First-principles data

* PtAl3 (space group P4/mmm): PBEsol volume per atom 15.3 Å3/atom
* TiMoSi4 (space group Amm2), -0.8% uniaxial strain along [100]: PBEsol volume per atom 13.8 Å3/atom
* Al6N5P (space group Cm): PBEsol volume per atom 11.8 Å3/atom
* SiGe (space group Cm), -3% biaxial strain in the (010) plane: Tersoff (force field) volume per atom 20.3 Å3/atom
* rock-salt titanium carbide: PBEsol volume per atom 9.9 Å3/atom; vs expt.: volume 10.13 Å³/atom (diffraction)
* ZrSnS2Se2 (space group P3m1), uniaxial strain ∥ [1-100]: +1%: LDA volume per atom 22.8 Å3/atom
* CdZnGa4O8 (space group F-43m): MACE-MPA-0+D3(BJ) (machine-learned potential) volume per atom 11.1 Å3/atom
* Ca3PSb (space group Pmm2): PBE volume per atom 35.0 Å3/atom
* Al2Ru (space group I4/mcm), pressurized to 9 GPa: PET-MAD-S 1.6 (machine-learned potential) volume per atom 15.7 Å3/atom
* rock-salt silicon carbide (space group Fm-3m): rev-vdW-DF2 volume per atom 8.4 Å3/atom; vs expt.: SiC (R3m): volume 10.35 Å³/atom (diffraction)
* Rb2WCl6 (space group Fm-3m): PBE (remark: doubtful) volume per atom 29.4 Å3/atom; vs expt.: volume 27.42 Å³/atom (293 K, diffraction)
* KTiS2 (space group R-3m): PBE volume per atom 21.2 Å3/atom
* CoPbH3 (space group Cmcm): r2SCAN+rVV10 volume per atom 11.1 Å3/atom
* Na2TaNbO6 (space group P4/mmm), -1.5% uniaxial strain along [100]: PET-OMat-S (machine-learned potential) volume per atom 12.6 Å3/atom
* RuCoNi (space group C2/m), uniaxial strain ∥ [010]: -1.5%: r2SCAN volume per atom 11.8 Å3/atom
* c-boron arsenide: SevenNet-l3i5 (machine-learned potential) volume per atom 14.0 Å3/atom; vs expt.: volume 13.63 Å³/atom (diffraction)